First-principles data

With HSE06 hybrid DFT, we obtain for Cu₄Sn₂S₂Te₃Se (space group P1) an E_f of -0.30 eV/atom.

With DFT (PBEsol), we obtain for RbHgBiBrCl5 (space group P1) an E_f of -1.13 eV/atom.

Calculations on ordered PbS₀.₇₅Te₀.₂₅ (space group Cmmm) with DFT (PBEsol) yield an E_f of -0.48 eV/atom.

With r2SCAN meta-GGA, we obtain for Zn₃AsBr₃ (space group Pm) an E_f of -0.83 eV/atom.

With MS2, we obtain for MnNiPdSe₆ (manganese nickel palladium selenide) (space group P312) (remark: not the ground state; doubtful: it includes the strain energy of another functional's geometry) an E_f of -0.39 eV/atom.

With r2SCAN meta-GGA, we obtain for SnCdSe₂ (tin cadmium selenide) (space group Pmmn) (remark: doubtful: it includes the strain energy of another functional's geometry) an E_f of -0.46 eV/atom.

With PET-OMAD-S (machine-learned potential), we obtain for Zn3Al (space group I4/mmm) an E_f of 0.02 eV/atom.

Calculations on CdIn₂SiP₄ (space group I-42m) with r2SCAN+rVV10 yield an E_f of -0.31 eV/atom.

With BEEF-vdW, we obtain for MoRu4Co (space group R3) an E_f of 0.04 eV/atom.

With MACE-MPA-0 (machine-learned potential), we obtain for LuSbTe (space group I4/mmm) an E_f of -0.96 eV/atom.

Calculations on BaSr3Cl4Br4 (space group I4mm) with TPSS (remark: doubtful: it includes the strain energy of another functional's geometry) yield an E_f of -2.44 eV/atom.

With r2SCAN meta-GGA, we obtain for Sn2GeSi7 (space group Imm2) an E_f of 0.10 eV/atom.

With PET-OMat-S (machine-learned potential), we obtain for LiAgGa2S4 (space group I-42m) an E_f of -0.76 eV/atom.

With r2SCAN meta-GGA, we obtain for SrCa₂Sb₂ (strontium calcium antimonide) (space group P-3m1) an E_f of -1.25 eV/atom.

With LAK, we obtain for K₅H₄Cl (space group Immm) (remark: doubtful: it includes the strain energy of another functional's geometry) an E_f of -0.71 eV/atom.

With DFT (PBEsol), we obtain for GaPOS₃ (space group P1) an E_f of -0.83 eV/atom.

Calculations on 4H-SnS₂ (space group P6₃mc) with MS-PBEl (remark: doubtful: it includes the strain energy of another functional's geometry) yield an E_f of -0.34 eV/atom. Experimentally, SnS2 (P-3m1) has a formation enthalpy of -167 kJ/mol (298 K).

With DFT (PBEsol), we obtain for Co3Pt6Ni2Pd (space group P-1) an E_f of -0.02 eV/atom.

With r2SCAN meta-GGA, we obtain for Ga₂TaNbO₈ (gallium tantalum niobium oxide) (space group Cmmm) an E_f of -2.59 eV/atom.

With PET-OMAD-S (machine-learned potential), we obtain for BeZn₃SeTe₃ (space group Cm) an E_f of -0.43 eV/atom.

Calculations on LuNi₂P₂ (lutetium nickel phosphide) (space group P-3m1) with DFT-LDA (remark: doubtful: it includes the strain energy of another functional's geometry) yield an E_f of -1.00 eV/atom.

Calculations on Rb₂InScS₄ (rubidium indium scandium sulfide) (space group P-3m1) with DFT (PBEsol) yield an E_f of -1.35 eV/atom.

Calculations on PbSnSSe (space group R3m) with HSE06 hybrid DFT yield an E_f of -0.48 eV/atom.

With optPBE-vdW, we obtain for RbAuF6 (space group R-3m) an E_f of -1.66 eV/atom.

With DFT (PBEsol), we obtain for the Mg-Y-Sc compound Mg₃Y₂Sc (space group P4/mmm) an E_f of -0.07 eV/atom.

Calculations on Mg3HgSe4 (space group R-3m) with DFT (PBEsol) yield an E_f of -0.93 eV/atom.

Calculations on IrGe (iridium germanide) (space group P4/nmm) with DFT (PBEsol) yield an E_f of -0.08 eV/atom. In experiments on IrGe (Pnma), the formation enthalpy is -66.21 kJ/mol (direct synthesis calorimetry).

With DFT (PBEsol), we obtain for the Rh-Pt-Cu-Al compound RhPtCuAl (space group Pmmm) an E_f of -0.61 eV/atom.

With HSE06 hybrid DFT, we obtain for LaTi₂GaC (lanthanum titanium gallium carbide) (space group P4/mmm) (remark: doubtful) an E_f of -0.28 eV/atom.

With SevenNet-l3i5 (machine-learned potential), we obtain for Sc₆N₃S₂O (space group C2/m) an E_f of -2.08 eV/atom.

Calculations on Ba₂AuAlO₄ (barium gold aluminum oxide) (space group P4/mmm) with HSE06 hybrid DFT (remark: doubtful: it includes the strain energy of another functional's geometry) yield an E_f of -2.39 eV/atom.

With PET-OMAD-S (machine-learned potential), we obtain for InBNP (space group R3m) an E_f of -0.22 eV/atom.